CuNiPtSc (space group Pmmm); PBEsol; intrinsic resistivity at 300 K 15.4 uOhm cm
Ti3C2Ge MAX phase, biaxially strained by +0.8% in the (0001) plane; r2SCAN; intrinsic resistivity at 300 K 17.3 uOhm cm; vs expt.: unstrained Ti3C2Ge (P63/mmc): resistivity 28.6 μΩ cm (ceramic)
In2Au (space group Fm-3m); PBEsol; intrinsic resistivity at 300 K 7.7 uOhm cm; vs expt.: resistivity 8 μΩ cm (295 K, quoted from Jan et al.)
LiIr3 (space group P4/mmm); PBEsol; intrinsic resistivity at 300 K 9.6 uOhm cm